DFT results

[PBE] tetragonal CuMnAs, +3% biaxial strain in the (001) plane: largest on-site spin moment = 3.591 μB, strain energy E_s = 8.467 meV/atom, ⟨σ_∥⟩ (tension positive) = 3.206 GPa; vs measured: CuMnAs (tetragonal Cu2Sb type, P4/nmm): ordered moment 3.6 μB (film, for Mn, 300 K, neutron diffraction)